First-principles data

Within PBE, K₂PtC₂ (P3̄m1) is found to have a lattice parameter along the a axis of 5.214 Å, a unit cell dimension c of 5.221 Å, a crystal density of 4.016 g/cc and a mean nearest-neighbour (NN) spacing of 2.128 Å. In the lab, it shows a = 5.123 Å (298 K, neutron powder diffraction).

Mn₂AsBr (P3m1) (at a pressure of 1 GPa) was studied in rVV10, where its V/N equals 23 Å^3/atom.

Within PBEsol, CaH₂GeO₄ (I4̄2d) (at a pressure of 6 GPa) is found to have a V/N of 10 Å^3/atom.

Within PBEsol, AgTaO₃ (R3̄c) (uniaxial [11̄00] strain of +3%) is found to have a V/N of 12 Å^3/atom. Experimentally, unstrained AgTaO3 (R3c) has a volume of 12.10 Å³/atom (diffraction).

TaW3S8 (P-6m2) was studied in PBE (remark: doubtful: it includes the strain energy of another functional's geometry), where its formation energy per atom equals -0.8 eV per atom.

A freestanding sheet of ZrSnS₂Se₂ was studied in PBEsol, where its lattice parameter along the a axis equals 3.685 Å, its b-axis lattice constant equals 6.544 Å, its mean nearest-neighbour (NN) spacing equals 2.606 Å, its out-of-plane distance between the outermost atoms equals 3.234 Å, its shortest S–neighbor distance in the first coordination shell equals 2.550 Å and its d_max from S to its first coordination shell equals 2.645 Å.

YTaO4 (P-4m2) was studied in r2SCAN (remark: doubtful: it includes the strain energy of another functional's geometry), where its formation energy per atom equals -3.4 eV per atom. In the lab, YTaO4 (M' monoclinic, P2/c) shows a formation enthalpy of -2067 kJ/mol (powder, 298 K, oxide melt solution calorimetry with literature oxide enthalpies).

Within PBEsol, MoSi2-type AlAu2 (I4/mmm) is found to have a crystal density of 14.45 g/cc, a mean nearest-neighbour (NN) spacing of 2.721 Å, a lattice parameter along the a axis of 3.322 Å, a unit cell dimension c of 8.763 Å and an average Al-site bond length (10 nearest neighbors) of 2.779 Å.

Within SevenNet-0 (machine-learned potential), CdTe (P6₄22) is found to have a V/N of 32 Å^3/atom. Experimentally, CdTe (F-43m) has a volume of 34.01 Å³/atom (diffraction).

Al₅Sb₄As (R3m) was studied in SevenNet-l3i5 (machine-learned potential), where its bulk modulus equals 51 GPa.

Within PBEsol, Pt3PdGe2Si2 (Pm) (+1% biaxial strain in the (001) plane) is found to have a d_max from Ge to its first coordination shell of 2.984 Å and a (001) out-of-plane strain of -1.057 %.

Within HSE06@PBE, SnSi₇C₈ (Pm) (strained +3% in shear between [010] and [100]) is found to have a calculated bandgap energy of 2.3 eV.

cubic CaTiO3 (Pm-3m) (at 8 GPa) was studied in PBEsol+U, where its lowest optical phonon frequency at Γ (imaginary shown as negative) equals -73.66 cm-1.

Within SevenNet-0 (machine-learned potential), Mg₂Zn₅O₇ (Cm) (biaxially strained by +2.4% in the (001) plane) is found to have a V/N of 13 Å^3/atom.

Within WC, PbTi2HfO6 (P4/mmm) (remark: doubtful) is found to have a density of states N(E) averaged over approximately EF ± 0.2 eV of 0.364 states/eV per atom.

Within PBE, a freestanding sheet of GeS is found to have an E_vac − E_CBM of 3.3 eV.